Volume: calculated and measured

### Na3Ir(NO2)6 (R-3m)
| source | value | notes |
|---|---|---|
| r²SCAN | 12.17 Å³/atom | calculated |
| lab | 12.34 Å³/atom | diffraction |

### C6H7IO3 (P21)
| source | value | notes |
|---|---|---|
| r2SCAN+rVV10 | 10.53 Å³/atom | calculated |
| lab | 11.40 Å³/atom | 298 K, diffraction |

### AgF2 (Pbca)
| source | value | notes |
|---|---|---|
| HSE06 | 14.65 Å³/atom | calculated |
| PBE | 15.37 Å³/atom | calculated |
| lab | 13.80 Å³/atom | diffraction |
| lab | 13.59 Å³/atom | diffraction |

### YbPtIn4 (Cmcm)
| source | value | notes |
|---|---|---|
| r²SCAN | 23.23 Å³/atom | calculated |
| lab | 23.04 Å³/atom | diffraction |